Simulation summary

HgK2Se4Sn (I-42m)
functional: SevenNet-l3i5 (machine-learned potential)
mean atomic volume: 30.4 Å3/atom
lab value: volume 28.27 Å³/atom (diffraction)